DFT results

* Mg2CdZnO4 [P3m1]: hybrid DFT (HSE06) mean electron effective mass 0.34 electron masses
* TiMo2TaSe8 [Pmm2], Bi-for-Mo substitution (BiMo) (site 2 of 2), 1/8 substitution: MS-PBEl (remark: doubtful: it includes the strain energy of another functional's geometry) substitution energy 2.7 eV
* SrLaPSe [R3m], neutral Sr-on-La antisite (SrLa), 28-site supercell: WC (remark: doubtful) net spin moment of the cell 0.085 μB, largest spin moment on one atom 0.012 μB
* Sn4Bi2P [R-3m]: hybrid DFT (HSE06) density of states within about 0.4 eV of the Fermi level 0.353 states/eV per atom
* Pd3In2Sb [Cmcm]: hybrid DFT (HSE06) theoretical band gap 0.0 eV
* NbMo, (110) film, approx. thickness 9 Å, Ta instead of the outermost Nb: hybrid DFT (HSE06) theoretical band gap 0.0 eV
* Al2BP3, (100) film, about 7 Å thick (on the ordered crystal's own axes): TASK electron affinity 4.4 eV
* ZrSnS4 [Cm]: HSE06+D3 theoretical smallest direct gap 1.708 eV
* BaIr2Sn2, (010) film, approximately 12 Å thick, indexed in the ordered unit cell, with Ge on the outermost Sn sites: DFT (PBEsol) density of states within about 0.2 eV of the Fermi level 0.460 states/eV per atom
* orthorhombic CaTiO3 [Pnma], As-for-O substitution (AsO) (5-fold site), 1/24 substitution: DFT (r2SCAN) net spin moment of the cell 1 μB, largest spin moment on one atom 0.387 μB
* CoNiSi2 (100) [P21], d_slab = 13.2 Å: DFT-LDA (remark: doubtful: it includes the strain energy of another functional's geometry) surface energy 2.5 J/m²
* KAuCdSe2 [P-1], neutral Au self-interstitial (Au_i), 30-site supercell: hybrid DFT (HSE06) (remark: doubtful: a missing or small moment may come from starting with too little spin, or none) theoretical widest gap near the Fermi level 1.945 eV, theoretical gap between filled and empty levels 0.000 eV
* NaO3 (010) [Imm2], d_slab = 10.8 Å: DFT (r2SCAN) density of states within about 0.2 eV of the Fermi level 0.346 states/eV per atom
* HfZrN (11-20) [P3m1], d_slab = 4.8 Å: mBEEF density of states within about 0.2 eV of the Fermi level 0.743 states/eV per atom
* Ti4Al7Ge [C2], dopants far apart: MS2 density of states within about 0.4 eV of the Fermi level 0.477 states/eV per atom
* YAl (001) [Cmcm], d_slab = 6.6 Å: hybrid DFT (HSE06) work function 3.5 eV
* NaBaBO3 [C2/m], neutral Ba vacancy (VBa), 48-site supercell: DFT (r2SCAN) mean outward shift of the defect site's first shell of neighbours 0.051 Å, largest shift of a host atom 0.291 Å
* IrRhNi2 [I-4m2], (100) surface, 5.4 Å film: DFT (r2SCAN) density of states within about 0.2 eV of the Fermi level 1.710 states/eV per atom
* Co3Pd5Ni2 [P3m1]: SOGGA density of states within about 0.4 eV of the Fermi level 1.252 states/eV per atom, spin polarisation near the Fermi level -58.37 %, largest spin moment on one atom 1.988 μB
* Mg2Pd3As2 [C2/m], (010) surface, 9.2 Å film: hybrid DFT (HSE06) theoretical band gap 0.0 eV
* SrZrSbAsO8 [Cm]: r2SCAN+rVV10 formation energy -2.3 eV per atom
* AuAg2In [P4/mmm]: HSE12s density of states within about 0.4 eV of the Fermi level 0.286 states/eV per atom
* InGeS3 [P-31m], sheet, layer count 2: MS0 ionization potential 6.5 eV
* TmIn3 [Pm-3m]: SCAN+rVV10 volume 24 Å³ per atom [measured: volume = 23.72 Å³/atom (diffraction)]